We ran HSE (33% exact exchange) defect energies in mass action on beryllium-doped GaAs with a dopant concentration of 10^20.48 cm⁻³, grown at 900 °C and anion share 0.72 and found that its base-10 logarithm of the hole concentration per cm³ is 20.38, its log₁₀ solid solubility (cm⁻³) is 19.87 and its supersaturation Δμ is 0.290 eV.
When Hᵢ in CsBa₃(N₃)Te₃ in P2/m is calculated with the study of a defect (r2SCAN, against HSE06's band edges), the defect formation energy E_f (E_F at midgap, most favorable chemical potentials) is 1.73 eV and the H⁺ interstitial formation energy at the valence band edge is 0.67 eV.
We ran HSE (32% exact exchange) on the Ge center in Al₂₈Ga₂₀N₄₈ at +1% lattice strain and found that its energy above the strain-free binary end members is 8 meV per cation.
We ran r2SCAN+rVV10 on ThZr₃Sb in I4/mmm (nonmagnetic calculation) and found that its formation energy is -0.47 eV atom⁻¹.
When Na2Sn2Se3 in P-3m1 is calculated with DFT-HSE06, the calculated smallest direct gap is 0.88 eV.
We ran r2SCAN+rVV10 on Hf₂Hg in I4/mmm and found that its formation energy is -0.19 eV atom⁻¹.
We ran DFT-r2SCAN on ordered NpSb₀.₅As₀.₅ in R-3m and found that its calculated bandgap is 0.00 eV.
When Li₂WN₂ in P6₃/mmc is calculated with DFT-r2SCAN, the net magnetization is 0.00 μ_B/atom.
We ran VASP (RPBE) on Pt3Sn/Ir(111) at −1.5% strain, 180 °C and found that its energy of the most favorable exchange with the second layer is 0.77 eV, its metal–CO stretching wavenumber at the top site is 489 cm⁻¹, its temperature at which desorption occurs is 189 K and its degree of surface coverage by CO is 0.00 ML.
When RbLuO₂ in R-3m is calculated with DFT-HSE06, the calculated smallest direct gap is 5.16 eV.
When TON-SiO₂ (9 –CF₂– linkers) is calculated with r2SCAN-D4, the bulk modulus is 49.7 GPa and the binding energy of H₂O is 31.5 kJ/mol.
We ran r2SCAN+rVV10 on AuInCl₆ in C2 (nonmagnetic calculation) and found that its density is 4.17 g/cm3 and its energy of cohesion is 2.71 eV atom⁻¹.
We ran DFT-r2SCAN on PaIr₃B₂ in P6/mmm (remark: the magnetic order is undecided) and found that its magnetization is 0.00 T, its magnitude of the spin polarization at the Fermi level is 0.0 % and its ferromagnetic stabilization energy relative to the lowest competing magnetic order is -5 meV per magnetic atom.
When RbNaBa₂F₆ in P2₁/c is calculated with DFT-r2SCAN, the formation energy is -3.57 eV atom⁻¹.
When an Yb₄Sb₂O(001) slab in I4/mmm is calculated with r2SCAN+rVV10, the specific surface energy is 0.69 J/m^2.
When RbVO₃ in Pbcm is calculated with DD-r2SCANH with spin-orbit coupling, the excess of the smallest direct bandgap over the fundamental bandgap at the DD-r2SCANH level is 0.02 eV.
We ran r2SCAN+rVV10 on KBCl₄ in Cmcm and found that its density is 1.96 g/cm3, its energy relative to competing phases is 16 meV atom⁻¹ and its energy of cohesion is 3.65 eV atom⁻¹.
We ran DFT-r2SCAN on V_{Al}⁰ in alpha-LiAlO₂ (μ_Al at the Al-rich limit) and found that its E_f is 12.59 eV.
We ran DFT-r2SCAN on RuB in P-6m2 and found that its formation energy is -0.36 eV atom⁻¹.
We ran our DFT code (PBEsol) on HfO2: the (−111) surface of monoclinic HfO2 with 2 F and 2 H added, and 1 O removed, structure b4f2ca and found that its energy referenced to the starting point is -2.34 eV.
When NaMg₂Hf₂C in P-3m1 is calculated with DFT-r2SCAN, the volume is 21.1 Å^3/atom.
When scheelite-type ZrGeO₄ is calculated with DFT-r2SCAN, the volume is 10.5 Å^3/atom. In the lab, it shows a volume of 10.41 Å³/atom (diffraction).
When phosphorus-doped ZnTe with a dopant concentration of 10^17.9 cm⁻³, grown at 750 °C and anion share 0.45 is calculated with our DFT code (r2SCAN), the base-10 logarithm of the hole concentration per cm³ is 17.93, the acceptor ionisation energy is 0.0447 eV and the supersaturation Δμ is -0.781 eV.
When tetragonal LaSeF is calculated with r2SCAN+rVV10, the density is 6.44 g/cm3, the energy relative to competing phases is -19 meV atom⁻¹ and the energy of cohesion is 5.98 eV atom⁻¹.
We ran VASP (PBEsol) on the Ni Σ5(310) GB with both B and Zr and found that its solute segregation energy is -1.62 eV per solute and its embrittlement potency is -0.595 eV per solute.
We ran DFT-r2SCAN on a RaPtP(110) slab in P2₁3 and found that its work function is 1.78 eV.
We ran DFT-HSE06 on Na₂TeBr₆ in R-3 and found that its calculated bandgap is 3.16 eV.
When Ba₂Ru in P-3m1 is calculated with DFT-PBE, the max. atomic moment is 0.31 μB, the magnetization is 0.00 T, the magnitude of the spin polarization at the Fermi level is 0.0 % and the ferromagnetic stabilization energy relative to the lowest competing magnetic order is -1 meV per magnetic atom.
When Hf2Sb2N in P-3m1 is calculated with DFT-r2SCAN, the net magnetization is 0.00 μ_B/atom.
We ran DFT-PBE on a BaCe₂Rh₆(0001) slab in R-3m (another cut of the same face) and found that its specific surface energy is 0.61 J/m^2.
When Hf on nitride planes Al·Al·Al·Al·Al·Al·Al·Ga·Ga on GaN at −1% strain, In in channel plane 3 is calculated with our DFT code (PBE) (remark: planes in order from the GaN), the sheet density is 14.8 10¹²/cm², the mean barrier height ⟨Φ_B⟩ is 1.80 eV, the minimum rumpling of a nitride plane is 0.59 Å, the depth of the two-dimensional electron gas is 5.95 Å and the energy difference between subbands is 1.02 eV.
When NaBa₃SbO₆ in R-3c is calculated with DFT (LDA), the density is 6.26 g/cm3.